First-principles data

formula & symmetry & case & experiment & method & remark & result \\
\hline
NiPtAg4Cu10 & Pm & -1.5% uniaxial strain along [001] & - & r2SCAN meta-GGA & - & maximum first-shell Ag–neighbour separation r_max 2.874 Å; mean strain normal to the load axis 0.461 % \\
TiNbCo3Al3 & Pmm2, #25 & - & - & r2SCAN meta-GGA & doubtful & ΔHf -0.25 eV atom⁻¹ \\
Al3B3P4As2 & P3m1 & - & - & r2SCAN meta-GGA & - & reciprocal of the direction-averaged inverse hole effective mass 0.359 m_0; shear modulus (VRH average) 70.86 GPa; polycrystalline Young's modulus (Hill) 173.4 GPa; elastic stiffness coefficient c11 194.0 GPa; elastic stiffness coefficient c12 47.94 GPa \\
Co3CuAl4 & Pmmm, #47 & in the Rh3CuAl4 lattice & - & MS-PBEl & - & density of states within about 0.2 eV of the Fermi energy 0.300 states/eV per atom; near-EF spin polarization 20.61 %; largest atomic spin magnetic moment 1.057 μ_B \\
Cu3AsS4 & P-43m, #215 & (111) plane strained biaxially by +2% & - & DFT (PBEsol) & - & density of states within about 0.2 eV of the Fermi energy 0.362 states/eV per atom; total energy per atom referenced to zero strain 5.988 meV atom⁻¹; mean biaxial stress (tension positive) 2.681 GPa \\
Mg12Ag2AlGa & Cmmm, #65 & (001) plane strained biaxially by -0.5% & - & PET-OMat-S (machine-learned potential) & - & average volume per atom 20.9 Å³/atom \\
Pb3S2Se & C2/c, #15 & - & - & WC & - & ΔHf -0.54 eV atom⁻¹ \\
CsTaBr3 & P6_3/mmc, #194 & - & - & PET-MAD-S 1.6 (machine-learned potential) & - & frequency of the lowest Γ-point optical mode (negative values denote imaginary frequencies) -53.41 cm⁻¹ \\
Ta3Bi4 & I4/mmm, #139 & - & - & r2SCAN meta-GGA & - & average volume per atom 26.5 Å³/atom \\
GaAl4N2P3 & I-4m2, #119 & - & - & HSE06 hybrid DFT & - & theoretical lowest direct bandgap 0.603 eV \\
BaSr2Bi2O6 & I4/mmm, #139 & - & - & r2SCAN+D3(BJ)-ATM & - & reciprocal of the direction-averaged inverse hole effective mass 0.284 m_0 \\
WPdNi6 & P4/mmm, #123 & - & - & DFT (PBEsol) & without LO-TO splitting & highest optical phonon frequency at Γ 276 cm⁻¹ \\
Ag5Cu3 & P4/mmm, #123 & - & - & SOGGA11 & - & ΔHf 0.03 eV atom⁻¹ \\
KBaMo6S6 & P-6, #174 & - & - & optPBE-vdW & - & theoretical Eg 0.00 eV \\
chromium ditelluride & C2/m, #12 & parallel spin alignment & CrTe2 (P-3m1): saturation moment per atom = 0.7 μB (magnetisation) & DFT (PBEsol) & - & magnetic moment 0.80 μB per atom \\
C11b Cr2Al & - & +0.5% axial strain in the [001] direction & - & DFT-LDA & - & average volume per atom 11.9 Å³/atom \\